Ba2SrTi3O9 [Pm] was studied in vdW-DF-cx (remark: doubtful), where its hole effective mass (harmonic mean over directions) equals 1.178 mₑ.
Experiment gives ZrTiO4 (alloy, Pbcn) a band gap of 3.65 eV (diffuse reflectance at room temperature). ZrTiO$_{4}$ [P$\bar{4}$m2, tetragonal] was studied in GW (G0W0@PBE), where its computed bandgap energy equals 3.84 eV.